Calculated properties

With WC, we obtain for ordered Hf₀.₅Zr₀.₅O₂ [P2₁/m] ((010) in-plane biaxial strain of -1%) a computed direct band gap of 4.186 eV. Calculations on Au2AgIn2 [P3m1] (+4.5% biaxial strain in the (0001) plane, other dimensions held) with PBE+D3(BJ) (remark: doubtful) yield a mean density of states in a window of roughly ±0.2 eV centred on EF of 0.352 states/eV per atom. Calculations on a 2D form of PbFI with PBEsol yield a VBM depth below vacuum of 6.5 eV. With HSE06@PBE, we obtain for the magnesium tin oxide MgSnO₂ [Pm] a computed energy gap of 2.2 eV. Calculations on AuGaSeTe [P-6m2] with PBE+D3(BJ) yield a ρ of 7.071 g/cm3, a nearest-neighbor distance averaged over all atoms of 2.562 angstrom, a lattice parameter a of 4.057 angstrom, a length of lattice vector c of 15.59 angstrom and an Au-site bond length averaged over the 4 nearest neighbours of 2.643 angstrom. Calculations on LaRu3Si2 [P6/mmm] with PET-MAD-S 1.6 (machine-learned potential) yield an atomic volume of 17 Å^3/atom. When LaRu3Si2 (P63/m) is measured, the volume is 16.55 Å³/atom (diffraction). With PBEsol, we obtain for Ta3VC4 [Pmmm] a ΔEf of -0.6 eV per atom. Calculations on a 2D form of ordered HfS₁.₅Se₀.₅ (in-plane uniaxial ε = +3%, ⊥ shortest lattice translation, other dimensions kept constant) with RPBE yield a CBM depth below vacuum of 4.9 eV. Calculations on boron phosphate [P1] with PBEsol yield an atomic volume of 10 Å^3/atom. In the lab, BPO4 (P3121) shows a volume of 9.48 Å³/atom (diffraction). Calculations on MoSSe [P6₃mc] with PBE yield a me* of 0.54 m0. With LDA, we obtain for ordered Sc₀.₅Al₀.₅N [P4/mmm] a computed energy gap of 0.5 eV. Calculations on HfPtTe4 [P2/m] with rev-vdW-DF2 yield a mean density of states in a window of roughly ±0.2 eV centred on EF of 0.351 states/eV per atom.